When rhombohedral ScAlN$_2$ (space group R$\bar{3}$m) (-1% biaxial strain in the (11-20) plane) is calculated with DFT (PBE) (remark: without LO-TO splitting), the highest zone-center phonon is 681 cm⁻¹.

In the lab, unstrained MgO (rocksalt, Fm-3m) shows a highest zone-centre phonon of 396.5 cm⁻¹ (single crystal, 295 K, infrared reflectance). When MgO (+3% biaxial strain in the (111) plane) is calculated with DFT (LDA) (remark: without LO-TO splitting), the highest zone-center phonon is 363 cm⁻¹.

When B2NP (space group P-6m2) is calculated with rVV10 (remark: without LO-TO splitting), the highest zone-center phonon is 1329 cm⁻¹.

When hexagonal Y$_2$InGaS$_6$ (space group P$\bar{6}$m2) is calculated with MACE-MPA-0+D3(BJ) (machine-learned potential) (remark: without LO-TO splitting), the highest zone-center phonon is 361 cm⁻¹.

When cubic perovskite PbHfO$_3$ is calculated with LAK (remark: without LO-TO splitting), the highest zone-center phonon is 552 cm⁻¹.

When B2 ScRu (space group Pm-3m) (+1% biaxial strain in the (111) plane) is calculated with DFT (PBEsol) (remark: without LO-TO splitting), the highest zone-center phonon is 223 cm⁻¹.

When monoclinic Ti$_3$Se$_2$O$_4$ (space group C2) is calculated with MACE-MPA-0 (machine-learned potential) (remark: without LO-TO splitting), the highest zone-center phonon is 734 cm⁻¹.

We ran rev-vdW-DF2 on trigonal WMoSeTe$_3$ (space group P3m1) (-1.5% biaxial strain in the (0001) plane) (remark: without LO-TO splitting) and found that its highest zone-center phonon is 313 cm⁻¹.

We ran PET-OMAD-S (machine-learned potential) on InGa2P3 (space group Cc) (remark: without LO-TO splitting) and found that its highest zone-center phonon is 365 cm⁻¹.

We ran PET-OMat-S (machine-learned potential) on orthorhombic CsB$_2$C$_6$ (space group Amm2) (remark: without LO-TO splitting) and found that its highest zone-center phonon is 1337 cm⁻¹.

In the lab, unstrained C (diamond, Fd-3m) shows a highest zone-centre phonon of 1332 cm⁻¹ (single crystal, Raman). We ran DFT (PBE) on diamond (C) (+4.5% uniaxial strain along [001], other dimensions held) (remark: without LO-TO splitting) and found that its highest zone-center phonon is 1244 cm⁻¹.

Measurements on unstrained SiZrO4 (zircon, tetragonal, I41/amd) find a highest zone-centre phonon of 1008 cm⁻¹ (Raman spectroscopy). When tetragonal SiZrO$_4$ (space group I$\bar{4}$m2) (-1.2% biaxial strain in the (001) plane) is calculated with DFT (PBE) (remark: without LO-TO splitting), the highest zone-center phonon is 781 cm⁻¹.

We ran DFT (PBEsol) on hcp Al (space group P6$_3$/mmc) (+1% biaxial strain in the (0001) plane) (remark: without LO-TO splitting) and found that its highest zone-center phonon is 312 cm⁻¹.

We ran DFT (PBEsol) on tetragonal NaCuSe (space group P4/nmm) (-2.4% uniaxial strain along [110]) (remark: without LO-TO splitting) and found that its highest zone-center phonon is 210 cm⁻¹.

We ran DFT (r2SCAN) on Si2GeSn (space group P-4m2) (-2% uniaxial strain along [001]) (remark: without LO-TO splitting) and found that its highest zone-center phonon is 385 cm⁻¹.

We ran PET-OMAD-S (machine-learned potential) on trigonal InGaB$_2$N$_4$ (space group P3m1) (remark: without LO-TO splitting) and found that its highest zone-center phonon is 1132 cm⁻¹.